Simulation summary

GeSi₉C₂ (Pmm2, #25) by PBEsol → mean atomic volume 16 Å³/atom
LaLuSe2F2 (Amm2) by SOGGA → mean atomic volume 23 Å³/atom
As₂STeSe (P2/m, #10) by rVV10 (remark: without LO-TO splitting) → ω_max(Γ) 229 1/cm
MnCu₂Al (Fm3̄m, #225), on the lattice of MnNi2Al by HSE06 → average DOS within approximately ±0.2 eV of the Fermi level 0.258 states/eV per atom, spin polarization P close to the Fermi level -16.38 %, largest atomic spin magnetic moment 4.125 μ_B [experimental value: unstrained MnCu2Al (Fm-3m): ordered moment = 3.7 μB (for Mn, 77 K, neutron diffraction)]
Sc2GeS (P63/mmc) by HSE06 → C33 183.4 GPa, C44 56.51 GPa, VRH Poisson's ratio 0.264, polycrystalline P-wave velocity 5.979 km/s, polycrystalline shear wave velocity 3.385 km/s, Debye temperature (elastic) 414.6 K
HfAgZnIn (P4mm, #99) by HISS (remark: without LO-TO splitting) → ω_max(Γ) 176 1/cm
Al₄TeS₃ (Cm, #8) by r²SCAN+D3(BJ)-ATM (remark: doubtful) → hole effective mass m_h* harmonically averaged over directions 0.452 mₑ
La₂Ti₄Pd₃Rh (Amm2, #38) by HSE06 → average DOS within approximately ±0.4 eV of the Fermi level 0.693 states/eV per atom, highest phonon frequency at q = 0 for the cell used in the calculation 292.2 1/cm, ΔH_mix relative to LaTi₂Rh₂ (I4/mmm) and LaTi₂Pd₂ (I4/mmm) -12.71 meV per atom
HfPdCu₄ (F4̄3m, #216) by HSE06 (remark: doubtful: it includes the strain energy of another functional's geometry) → heat of formation -0.3 eV atom⁻¹
TaS2 (R-3m), +4.5% shear strain between [11-20] and [1-100] by rVV10 → average DOS within approximately ±0.2 eV of the Fermi level 0.540 states/eV per atom, mean magnitude of the group velocity on the Fermi surface 5.025 10⁵ m/s, elastic strain energy 7.260 meV per atom, shear component of the stress tensor 2.561 GPa
Fe₂Al₃ (P3̄m1, #164) by r2SCAN → average DOS within approximately ±0.4 eV of the Fermi level 0.455 states/eV per atom, largest atomic spin magnetic moment 2.324 μ_B
BaCu₂GeS₄ (P3₁21, #152) by HSE06 → theoretical lowest direct band-gap energy E_dir 2.455 eV [experimental value: band gap = 2.47 eV (powder)]
SrNiCuSi (P-6m2) by SCAN (remark: doubtful: it includes the strain energy of another functional's geometry) → heat of formation -0.4 eV atom⁻¹
BeCd₄Te₅ (I4̄, #82), at 2 GPa by PBEsol (remark: doubtful) → total (electronic + ionic) dielectric constant 11
Y₆Hg₂AlIn₃ (I4mm, #107) by r²SCAN+SOC → average DOS within approximately ±0.4 eV of the Fermi level 0.598 states/eV per atom
Sc4GeSe2Te (P2/m) by r2SCAN → average DOS within approximately ±0.2 eV of the Fermi level 0.413 states/eV per atom